Calculated properties

TiRhPt (space group No. 194) / PBEsol (remark: without LO-TO splitting) / highest optical phonon frequency at Γ: 243 cm^-1
La2S3 (space group C2/m) / r2SCAN (remark: without LO-TO splitting) / highest optical phonon frequency at Γ: 268 cm^-1
Cd2I3Cl3 (space group C2), +3% biaxial strain in the (001) plane / PBEsol (remark: without LO-TO splitting) / highest optical phonon frequency at Γ: 260 cm^-1
COS (space group R3m), at 1.5 GPa / r2SCAN+D3(BJ) (remark: without LO-TO splitting) / highest optical phonon frequency at Γ: 2050 cm^-1; vs experiment: COS (R3m): highest zone-centre phonon = 2004 cm⁻¹ (film, 65 K, infrared transmission at normal incidence)
Co4Al3Ge (space group No. 123), -3% biaxial strain parallel to (001) / PBEsol (remark: without LO-TO splitting) / highest optical phonon frequency at Γ: 395 cm^-1
MgIn2SnAs4 (space group I-42m) / r2SCAN (remark: without LO-TO splitting) / highest optical phonon frequency at Γ: 290 cm^-1
BaAuGa3 (space group No. 107) / HISS (remark: without LO-TO splitting) / highest optical phonon frequency at Γ: 175 cm^-1
Li5AlO4 (pentalithium aluminate) (space group No. 10) / PBEsol (remark: without LO-TO splitting) / highest optical phonon frequency at Γ: 704 cm^-1
fct iron platinum, at 12 GPa / PBEsol (remark: without LO-TO splitting) / highest optical phonon frequency at Γ: 266 cm^-1
TaAu5 (space group No. 12), at 6 GPa / PET-OMAD-S (machine-learned potential) (remark: without LO-TO splitting) / highest optical phonon frequency at Γ: 171 cm^-1
Mg6Ir2Rh (space group No. 164) / PET-OMAD-S (machine-learned potential) (remark: without LO-TO splitting) / highest optical phonon frequency at Γ: 349 cm^-1
orthorhombic copper germanate (space group No. 51) / CHGNet 0.3.0+D3(BJ) (machine-learned potential) (remark: not the ground state; without LO-TO splitting) / highest optical phonon frequency at Γ: 671 cm^-1; vs experiment: highest zone-centre phonon = 880 cm⁻¹ (orthorhombic, powder, 300 K, FT-Raman spectroscopy)
Ta2PtPd (space group No. 65), (001) in-plane biaxial strain of +1.5%, no out-of-plane cell relaxation / HSE06 (remark: without LO-TO splitting) / highest optical phonon frequency at Γ: 191 cm^-1
Ga5PAs3Sb (space group No. 160) / r2SCAN (remark: without LO-TO splitting) / highest optical phonon frequency at Γ: 360 cm^-1
HfPt2Ga (space group No. 194) / HSE06 (remark: without LO-TO splitting) / highest optical phonon frequency at Γ: 226 cm^-1
Zn4SSe2Te (space group Pmm2), +2.4% shear strain between [100] and [010] / PBEsol (remark: without LO-TO splitting) / highest optical phonon frequency at Γ: 286 cm^-1
HfPdAgAl (space group F-43m), at 10 GPa / r2SCAN (remark: without LO-TO splitting) / highest optical phonon frequency at Γ: 257 cm^-1
BaSnF6 (barium hexafluorostannate) (space group No. 225) / r2SCAN (remark: without LO-TO splitting) / highest optical phonon frequency at Γ: 602 cm^-1
Sc2Ni2Ge (space group No. 71), +1% biaxial strain parallel to (010) / PBEsol (remark: without LO-TO splitting) / highest optical phonon frequency at Γ: 278 cm^-1
NbRh (space group No. 123), -0.8% biaxial strain parallel to (100) / HSE06 (remark: without LO-TO splitting) / highest optical phonon frequency at Γ: 231 cm^-1
Pb2HgSn3Se6 (space group No. 12) / MACE-MPA-0 (machine-learned potential) (remark: without LO-TO splitting) / highest optical phonon frequency at Γ: 166 cm^-1
SrCa3Rh (space group No. 221) / PET-OMAD-S (machine-learned potential) (remark: without LO-TO splitting) / highest optical phonon frequency at Γ: 201 cm^-1
chalcopyrite copper aluminum sulfide / HSE06 (remark: without LO-TO splitting) / highest optical phonon frequency at Γ: 443 cm^-1; vs experiment: highest zone-centre phonon = 446 cm⁻¹ (single crystal, 300 K, Raman scattering)
CsScS2 (space group R-3m) / PET-OMat-S (machine-learned potential) (remark: without LO-TO splitting) / highest optical phonon frequency at Γ: 307 cm^-1